First-principles data

| formula | space group | experiment | method | remark | result |
|---|---|---|---|---|---|
| spinel MnCr2S4 | - | - | r2SCAN0 | - | enthalpy of formation -1.29 eV atom⁻¹ |
| rocksalt LaS | Fm-3m | formation enthalpy = -456 kJ/mol (298 K) | PBE0 | - | enthalpy of formation -2.36 eV atom⁻¹ |
| Y-CsSnI3 | - | volume = 43.59 Å³/atom (300 K, diffraction) | PBE | - | mean atomic volume 47.3 Å³ per atom |
| NaBaP3O9 | P212121 | a = 5.785, b = 11.055, c = 12.278 Å (diffraction, on the paper's own axes) | HSE06 | - | cell length a 5.854 Å; unit-cell parameter b 11.161 Å; c lattice constant 12.374 Å |
| Ga4SnS7 | Pc | - | SCAN | - | enthalpy of formation -0.74 eV atom⁻¹ |
| Pb2Nb2O3(SeO3)4 | C2/c | volume = 15.45 Å³/atom (293 K, diffraction) | r2SCAN+rVV10 | - | mean atomic volume 15.3 Å³ per atom |
| orthoferrite SmFeO3 | - | ordered moment = 3.692 μB (single crystal, for Fe, single-crystal neutron diffraction at 300 K) | PBE+D3 | 4f moments left out | Fe spin moment 3.52 μB |
| Li2Mo2O5(SeO3)2 | Pmn21 | - | BLYP | - | enthalpy of formation -1.70 eV atom⁻¹ |
| ZnO | - | zone-centre TO phonon = 380 cm⁻¹ (wurtzite, A1, bulk, Raman) | r2SCAN+D3 | the highest polar mode's | zone-center TO phonon frequency 406 cm-1 |
| VCl3 | R-3 | formation enthalpy = -580.8 kJ/mol (298 K, standard value quoted from the CRC Handbook) | HSE06+D3 | - | enthalpy of formation -1.70 eV atom⁻¹ |
| scheelite-type PbMoO4 | - | static permittivity = 34 (along a) | LDA | - | static dielectric constant κ 22.4 |
| srebrodolskite (Ca2Fe2O5) | - | - | rev-vdW-DF2 | - | polycrystalline shear modulus G 49.8 GPa; orientation-averaged Young's modulus 132 GPa; isotropic Poisson's ratio 0.326; C11 185 GPa; C12 92.9 GPa; C13 89.9 GPa |